Calculated properties

HSE06 predicts that the (100) surface of TaNb7 (space group I4/mmm) (9.2 Å film) has a N(E) within ~0.2 eV of EF of 1.078 states/eV per atom. PBEsol gives a neutral Pd antisite on the Co site (Pd_Co) in NiPdCoSi6 (space group P3m1, no. 156) (relative to the pure elements, supercell of 36 atoms) a formation enthalpy of 1.4 eV. LDA gives GaInS3 (space group Cmc21, no. 36) a computed energy band gap of 1.6 eV. Experiment gives GaInS3 (P61) a band gap of 2.73 eV (imaging spectroscopic ellipsometry). PBEsol+DMFT predicts that TiMnPtAl (space group F-43m) has a maximum PM-phase persistent d-shell moment of 0.147 Bohr magnetons and an instantaneous d-shell moment (maximum over sites) of 1.752 Bohr magnetons. r²SCAN+D3(BJ) gives NiTaTe2 (space group Pmna, no. 53) a volume of 22 Å³/atom. r²SCAN gives Sr2Ni2Pd4Sn (space group C2) a bulk elastic modulus of 96 GPa. AM05 gives MgZrNi (space group P-62m) (remark: doubtful: it includes the strain energy of another functional's geometry) a formation energy of -0.2 eV per atom. HISS predicts that the (110) surface of Cu3NiSc4 (space group P4/mmm, no. 123) (11.2 Å thick layer) has a work function φ of 3.5 eV. SevenNet-0 (machine-learned potential) gives Re replacing Ir (Re_Ir) in IrGe4 (space group P3121, no. 152) (substituted fraction x = 1/6) a substitution energy of 1.1 eV. HSE06 gives Hg2Cd2BeS5 (space group P1, no. 1) a theoretical density of 5.771 g/cm³, a mean nearest-neighbour distance of 2.335 Å, a cell length a of 5.704 Å, a cell parameter along the b axis of 6.942 Å, a c lattice constant of 6.948 Å and an average bond length from Cd to its 4 closest atoms of 2.547 Å. PBEsol predicts that the (010) surface of In2PdLa2 (space group C2/m, no. 12) (6.0 Å thick layer) has a N(E) within ~0.2 eV of EF of 0.849 states/eV per atom. r²SCAN gives Mn replacing Mo (Mn_Mo) (next to 4 Mo and 4 Nb) in Mo4WNb2 (space group R3m, no. 160) (substituted fraction x = 1/16) (remark: doubtful: a missing or small moment may come from starting with too little spin, or none) a substitution energy of 0.9 eV. r²SCAN gives C replacing Si (C_Si) in stannite ZnCu2SiTe4 (substituted fraction x = 1/5) a cell length a of 5.945 Å, a c lattice constant of 11.76 Å, an average bond length at the dopant site (4 nearest neighbors) of 2.276 Å and a ΔV/V (per-atom volumes) of -2.216 %. r²SCAN gives Cu3PtY3La (space group Pmm2, no. 25) a volume of 23 Å³/atom. rVV10 predicts that a neutral S antisite on the Hf site (S_Hf) in NbZr2Hf2S10 (space group P-3m1, no. 164) (45-atom supercell) has a N(E) within ~0.4 eV of EF of 0.221 states/eV per atom. PET-OMat-S (machine-learned potential) gives Ta3TiRu2Rh2Co4Al4 (space group Fmm2) an aggregate shear-wave velocity VS of 2.730 km s⁻¹ and a Debye temperature ΘD from the average sound velocity of 378.4 K. mBEEF predicts that the (100) surface of PdMg2 (space group I4/mcm, no. 140) (9.5 Å thick layer) (remark: doubtful: it includes the strain energy of another functional's geometry) has an E_surf of 1.3 J m-2. HSE06+D3(BJ) gives Ca replacing Ga (Ca_Ga) in β-gallium monosulfide (space group P63/mmc, no. 194) (substituted fraction x = 1/16) a computed largest eigenvalue gap in the neighborhood of the Fermi level of 1.165 eV, a computed electronic gap between occupied and empty levels of 1.165 eV, a cell spin magnetic moment of 1 Bohr magnetons and a largest local spin magnetic moment μ_spin of 0.168 Bohr magnetons. When undoped GaS (P63/mmc) is measured, the band gap is 2.5 eV. vdW-DF-C09 gives Ge substituting for Si in Li4Pt3Si (space group R32) (1 in 4) a N(E) within ~0.4 eV of EF of 0.255 states/eV per atom. HSE06 gives Al2Cu5Si (space group I4/mmm, no. 139) a computed energy band gap of 0.0 eV. HSE06 predicts that the (010) surface of Ga4P3Sb (space group Cm) (4.0 Å film) has a conduction band minimum below the vacuum level of 3.4 eV. r²SCAN gives a neutral Sn monovacancy (V_Sn) in Sn3TiS7Se (space group R3m, no. 160) (relative to the pure elements, supercell of 24 atoms) a formation enthalpy of 2.2 eV. r²SCAN gives Li replacing Zn (Li_Zn) (next to 4 Au and 4 Rh) in Zn4AuRh3 (space group Pmmm, no. 47) (substituted fraction x = 1/16) a substitution energy of 0.0 eV. PBEsol predicts that the (110) surface of GaAu2Zr (space group Fm-3m, no. 225) (7.0 Å thick layer) (remark: doubtful) has a N(E) within ~0.2 eV of EF of 0.710 states/eV per atom.